PET-OMat-S (machine-learned potential) predicts that CoAl₆Ge₂ (space group P-62m, hexagonal) (remark: without LO-TO splitting) has a highest optical phonon frequency at Γ of 329 cm^-1.
DFT (PBEsol) predicts that PtNi₂CuAl₂ (space group P4mm, tetragonal) (remark: without LO-TO splitting) has a highest optical phonon frequency at Γ of 346 cm^-1.
HISS gives a (001)-oriented surface of MnPt₆Ni₅ (space group P2/m, monoclinic) (19.4 Å film) (remark: doubtful: the cells may be in different spin or electronic states, so their differences needn't come from the stated change) an electronic DOS in a window of about ±0.2 eV centered on the Fermi energy of 0.259 states/eV per atom and a DOS spin polarization near EF of -7.40 %.
MACE-MPA-0 (machine-learned potential) predicts that a (001)-oriented surface of NiAu₂ (space group C2/m, monoclinic) (20.1 Å film) has a surface energy of 1.0 J/m2.
vdW-DF2 gives a neutral Se vacancy in La₃PSe₂ (space group P-3m1, trigonal) (24-atom cell, from the pure elements) an E_f of 4.7 eV.
mBEEF predicts that Hf substituting for Zr in ZrTaV₂Ge₂ (space group P4mm, tetragonal) (1 in 4) has an electronic DOS in a window of about ±0.4 eV centered on the Fermi energy of 0.451 states/eV per atom.
HSE06+D3(BJ) gives NbSn₂Se₅S (space group Cm, monoclinic) an electronic DOS in a window of about ±0.4 eV centered on the Fermi energy of 0.178 states/eV per atom and a ΔE_mix vs. C2/m NbSn₂S₆ and C2/m NbSn₂Se₆ of -0.991 meV/atom.
r2SCAN+rVV10 predicts that Pt substituting for Pd in ThPdPb (space group F-43m, cubic) (1 in 8) has a ΔE_sub of -0.6 eV.
DFT (PBEsol) predicts that Cd₃Zn₂SeTe₄ (space group Imm2, orthorhombic) has a formation energy per atom of -0.4 eV/atom.
optB88-vdW predicts that ordered Ba₀.₂₅Ca₀.₇₅Al₂ (space group R3m, rhombohedral) has an electronic DOS in a window of about ±0.4 eV centered on the Fermi energy of 0.521 states/eV per atom.
hybrid DFT (HSE06) gives a (110)-oriented surface of FeBiO₄ (space group I4₁md, tetragonal) (7.3 Å film) a magnetic moment per atom of 0.5 μ_B/atom.
DFT (PBEsol) gives Sc₂Ag₂C (space group R-3m, rhombohedral) an electronic DOS in a window of about ±0.2 eV centered on the Fermi energy of 0.470 states/eV per atom, a Voigt–Reuss–Hill shear modulus of 38.52 GPa, a Young's modulus (Voigt–Reuss–Hill average) of 101.9 GPa, an elastic modulus C11 of 147.1 GPa, an elastic modulus C12 of 68.11 GPa and an elastic modulus C13 of 66.93 GPa.
DFT (r2SCAN) gives C substituting for B (6-fold site) in ZrIr₃B₄ (space group P6₃/m, hexagonal) (1 in 16) an electronic DOS in a window of about ±0.4 eV centered on the Fermi energy of 0.258 states/eV per atom.
hybrid DFT (HSE06) predicts that the (101) surface of Y5PtZn4 (space group P4/mmm) (6.9 Å film) (remark: doubtful: it includes the strain energy of another functional's geometry) has a surface energy of 1.3 J/m2.
DFT (PBEsol) gives a (110)-oriented surface of VIr₃In₂ (space group P4/mmm, tetragonal) (4.1 Å film) an electronic DOS in a window of about ±0.2 eV centered on the Fermi energy of 0.827 states/eV per atom.
mBEEF gives the (100) surface of BaYNO (space group Pca21) (3.6 Å film) an electron affinity (EA) of 1.6 eV.
optB86b-vdW predicts that a neutral Co-on-Pd antisite (next to 10 Co and 2 Pd) in Co5Pd3 (space group I4/mmm) (32-atom cell, Pd-rich) (remark: doubtful: it includes the strain energy of another functional's geometry) has an E_f of -0.2 eV.
DFT (PBEsol) predicts that InAl2Ga2P3As2 (space group Cm) has an atomic volume of 22 Å³ per atom.
DFT (r2SCAN) gives Rh₅GaS₈ (space group I-4m2, tetragonal) an electronic DOS in a window of about ±0.4 eV centered on the Fermi energy of 0.585 states/eV per atom.
hybrid DFT (HSE06) predicts that a (100)-oriented surface of CrRh₈ (space group I4/mmm, tetragonal) (8.0 Å film) (remark: doubtful: it includes the strain energy of another functional's geometry) has a surface energy of 2.6 J/m2.
DFT (r2SCAN) gives a neutral Cd vacancy in ordered Cd₀.₂₅Hg₀.₇₅Te (space group I-42m, tetragonal) (32-atom cell) an average outward relaxation of the first-neighbor shell around the defect of -0.244 Å and a largest displacement of a host atom of 0.248 Å.
optB88-vdW gives Cs substituting for Ba in BaPtBi (space group P-6m2, hexagonal) (1 in 8) a ΔE_sub of 2.0 eV.
WC predicts that the (001) surface of AuSnSb (space group P213) (6.6 Å film) (remark: doubtful: the cells may differ in a second way, such as a distortion that only some of them made, so their differences needn't come from the stated change) has an electronic DOS in a window of about ±0.2 eV centered on the Fermi energy of 0.277 states/eV per atom.
Experiment gives Li2O (Fm-3m) a band gap of 8.0 eV. SCAN predicts that Li₂O (space group Fm-3m, cubic) has a theoretical largest eigenvalue gap in the neighborhood of the Fermi level of 5.715 eV and a theoretical energy of the lowest unoccupied state relative to the highest occupied state of 5.715 eV.
PBEsol+DMFT predicts that LaPd₂O₄ (space group I4₁/a, tetragonal) has a largest local d moment surviving at long times in the paramagnet of 0.091 μ_B and a maximum short-time (τ = 0) d-shell moment of 1.043 μ_B.
r2SCAN+D3(BJ)-ATM predicts that P substituting for Te (next to 2 Ac, 3 Na and 1 Sb) in Na₂AcSbTe₄ (space group P2/m, monoclinic) (1 in 16) has a ΔE_sub of 1.9 eV.
DFT (PBEsol) gives MnFeCo₅ (space group P2/m, monoclinic) (remark: doubtful) an average bond length from Mn to its 12 closest atoms of 2.431 Å and an average bond length from Fe to its 12 closest atoms of 2.431 Å.
MACE-MPA-0 (machine-learned potential) gives YZr4Ru5 (space group P4/mmm) a lowest Γ-point phonon frequency excluding acoustic modes (imaginary reported as negative) of 49.03 cm^-1.
WC gives a (101)-oriented surface of Ta₄PtNi (space group P4/mcc, tetragonal) (3.9 Å film) a work function Φ of 4.0 eV.
DFT (LDA) predicts that the (11-20) surface of HgZn3Se4 (space group P3m1) (10.1 Å film) has an IP of 5.7 eV.
PBE0 predicts that Ta substituting for Pt in pyrite-type PtN₂ (1 in 8) (remark: doubtful: the run may have ended in a false, metastable or unconverged electronic or spin state) has a theoretical largest eigenvalue gap in the neighborhood of the Fermi level of 0.704 eV, a theoretical energy of the lowest unoccupied state relative to the highest occupied state of 0.000 eV, a total spin moment per cell of 0.500 μ_B and a maximum site-projected spin moment of 0.189 μ_B.
DFT (PBEsol) predicts that the (0001) surface of Mn2Fe2Co (space group R-3m) (9.9 Å film) has an electronic DOS in a window of about ±0.2 eV centered on the Fermi energy of 1.350 states/eV per atom.